Simulation summary

Task: estimate the DFT (PBEsol) result for SrTa2O6 in C2/m.
Answer: volume per atom 14.6 Å³ per atom
Experiment gives SrTa2O6 (Pnma) a volume of 13.12 Å³/atom (diffraction).

Task: estimate the rev-vdW-DF2 result for Hf3S4Te2 in C2/m.
Answer: volume per atom 26.3 Å³ per atom

Task: estimate the DFT (r2SCAN) result for YScPd in Pnma.
Answer: volume per atom 22.9 Å³ per atom

Task: estimate the HSE06+D3 result for Al3In2GaSe6 in Cm.
Answer: volume per atom 26.8 Å³ per atom

Task: estimate the hybrid DFT (HSE06) result for PbMn2Cl6 in P-31m.
Answer: volume per atom 26.1 Å³ per atom

Task: estimate the vdW-DF3-opt1 result for CoAuSn4 in P4/mmm.
Answer: volume per atom 22.1 Å³ per atom

Q: What does DFT (r2SCAN) give for Y3Mn4Sn4 in Immm?
A: The volume per atom is 22.7 Å³ per atom.

Q: What does PET-OMat-S (machine-learned potential) give for NiS in P4_2/mmc?
A: The volume per atom is 15.8 Å³ per atom.
In experiments on NiS (R3m), the volume is 14.02 Å³/atom (diffraction).

Task: estimate the WC result for Li3Ba3SbBi2 in P-62m.
Answer: volume per atom 32.6 Å³ per atom

Task: estimate the MACE-MPA-0 (machine-learned potential) result for Mn2CoRh5Al8 in I4/mmm.
Answer: volume per atom 13.2 Å³ per atom

Q: What does DFT (r2SCAN) give for Hf3Ir2PdZnIn2 in Amm2?
A: The volume per atom is 18.0 Å³ per atom.

Task: estimate the EAM (force field) result for CoPt4Cu7 in P2/m.
Answer: volume per atom 12.2 Å³ per atom

Q: What does vdW-DF-C09 give for ZnIn2Se2S2 in Cmm2?
A: The volume per atom is 24.9 Å³ per atom.

Task: estimate the DFT (r2SCAN) result for Ti3Te4 in C2/m.
Answer: volume per atom 24.3 Å³ per atom

Q: What does SevenNet-l3i5 (machine-learned potential) give for Au2O3 in Fdd2?
A: The volume per atom is 14.1 Å³ per atom.
In experiments on Au2O3 (Fdd2), the volume is 12.95 Å³/atom (diffraction).

Q: What does MACE-MPA-0 (machine-learned potential) give for Y2FeRu3As2P2 in C2?
A: The volume per atom is 16.3 Å³ per atom.

Q: What does r²SCAN+D3(BJ)+SOC give for Ta4Pt in I4/m?
A: The volume per atom is 17.1 Å³ per atom.

Task: estimate the DFT (PBEsol) result for LiC2HO2 in P-1.
Answer: volume per atom 9.7 Å³ per atom
When it is measured, the volume is 9.79 Å³/atom (120 K, diffraction).

Task: estimate the PET-OMat-S+D3(BJ) (machine-learned potential) result for Ti2Pt2GaSb in I-42d.
Answer: volume per atom 18.4 Å³ per atom

Q: What does SevenNet-0 (machine-learned potential) give for Ga3N2P in P3m1?
A: The volume per atom is 14.8 Å³ per atom.

Task: estimate the DFT (PBEsol) result for Ba2Sc2Cu2TeSe5 in Amm2.
Answer: volume per atom 24.3 Å³ per atom

Q: What does PBEsol+SOC give for TaNbV10 in C2/m?
A: The volume per atom is 13.8 Å³ per atom.

Q: What does DFT (r2SCAN) give for CsRbLi2Br4 in Imm2?
A: The volume per atom is 33.2 Å³ per atom.

Task: estimate the PET-OMat-S (machine-learned potential) result for CoPtNi2Ge2 in P4mm.
Answer: volume per atom 13.2 Å³ per atom